Calculations on Ga3Fe2N5 (Cmc21, No. 36) with HSE06 yield a theoretical least direct gap of 3.51 eV and a theoretical band gap with spin-orbit coupling of 3.42 eV.

Calculations on CaSiAs2 (Pna21, No. 33) with r²SCAN yield a volume of 24.3 Å³/atom.

Calculations on TaK2SbO6 (Fm-3m, No. 225) with a fit to the RPA's screening (on r2SCAN's bands) yield an inverse range of the screening of 1.44 Å⁻¹.

Calculations on RhAu2FeO4 (P2/m, No. 10) with r2SCAN+U yield a theoretical band gap of 0.65 eV.

Measurements on GaP (F-43m) find a shear modulus of 56.5 GPa. Measurements on GaP (zincblende, F-43m) find a Young's modulus of 142.9 GPa (isotropic polycrystal average). With r²SCAN, we obtain for GaP (Cm) a shear modulus of 49 GPa and a Young's modulus of 121 GPa.

Calculations on the BiSbTe3 (100) surface (C2/m, No. 12) with r2SCAN+rVV10 yield a surface energy of 0.20 J/m2.

Calculations on Au3Pt9Zr9Y3Sb16 (P1, No. 1) with r²SCAN yield a net magnetic moment of 0.00 μB/atom.

With a fit to the RPA's screening (on r2SCAN's bands), we obtain for GaCsTe2 (C2/m, No. 12) an inverse range of the screening of 1.11 Å⁻¹.

Calculations on PbCa2S3 (P-3m1, No. 164) with DD-RSH-CAM with spin-orbit coupling yield a theoretical band gap of 1.95 eV.

Calculations on CoNiO3 (P-1, No. 2) with r2SCAN+U yield a bulk modulus of 207 GPa.

Calculations on Sb4Te2Se (P-3m1) (temperature: 300) with r2SCAN+rVV10 (remark: without scattering by electrons; metallic, and in good metals electrons carry most of the heat; the lattice part leaves out scattering by electrons, so may be too high) yield a lattice thermal conductivity in r2SCAN with dispersion forces at 300 K in the best direction of 4.3 W/(m K), a mean lattice thermal conductivity with one isotope of each element at 300 K by the Boltzmann equation in r2SCAN of 3.02 W/(m K), a lattice thermal conductivity along a at 300 K by the Boltzmann equation in r2SCAN of 4.30 W/(m K), a lattice thermal conductivity along b at 300 K by the Boltzmann equation in r2SCAN of 4.30 W/(m K) and a lattice thermal conductivity along c at 300 K by the Boltzmann equation in r2SCAN of 0.36 W/(m K).

With r²SCAN, we obtain for the Cu2ScSi2 (102) surface (I4/mmm, No. 139) a surface energy of 1.56 J/m2.

Calculations on Ga2Mn2S5 (P-3m1, No. 164) with r2SCAN+rVV10 yield a volume of 19.7 Å³/atom.

Calculations on CuHgZnInTe4 (I-4) (temperature: 300) with Boltzmann equation in r2SCAN yield a mean lattice thermal conductivity at 300 K by the Boltzmann equation in r2SCAN of 2.45 W/(m K), a lattice thermal conductivity in its worst direction at 300 K by the Boltzmann equation in r2SCAN of 2.24 W/(m K), a ratio of the best direction's lattice thermal conductivity to the worst's at 300 K by the Boltzmann equation in r2SCAN of 1.14, a mean width of the phonons, as a share of their frequency, at 300 K by the Boltzmann equation in r2SCAN of 2.08 % and a share of the lattice thermal conductivity that is tunnelling between modes at 300 K by the Boltzmann equation in r2SCAN of 3.25 %.

With r2SCAN+rVV10, we obtain for the In2ZnGeN4 (100) surface (I-42m, No. 121) a surface energy of 2.24 J/m2.

With r²SCAN, we obtain for ZrW2N4 (Pnnm) a volume of 11.4 Å³/atom.

With r²SCAN, we obtain for Zn2GeP2Se (I-4m2, No. 119) a formation energy of -0.45 eV/atom.

Calculations on the (201) surface of AgGeSbO5 (Pna21) with r2SCAN+rVV10 (remark: may be polar) yield a surface energy of 1.20 J/m2.

Calculations on GaGeAs (P3m1) with HSE06 yield a theoretical least direct gap of 1.18 eV.

Calculations on zircon-type scandium vanadate (I41/amd, No. 141) (gap: HSE06, wavelength: 221, period: 90, width: 27, height: 134) with Meep, on r2SCAN+U with the gap of HSE06 yield a wire-grid extinction ratio at 221 nm of 29.2 dB and a wire-grid transmittance at 221 nm of 43 %.

Calculations on NiCoSi4 (P4/mmm, No. 123) with PBEsol yield a volume of 12.6 Å³/atom.

Experimentally, InSe (R3m) has a bulk modulus of 35 GPa (3-layer polytype, ultrasonic measurement). With r2SCAN+rVV10, we obtain for gamma-indium monoselenide (R3m, No. 160) a bulk modulus of 28 GPa.

Calculations on the Al3CuSb2Te2 (001) surface (P-4m2, No. 115) with r²SCAN (remark: may be polar) yield a surface energy of 0.88 J/m2.

Calculations on Nd2WO6 (P212121) with r2SCAN+U yield a shear modulus of 41 GPa and a Young's modulus of 110 GPa.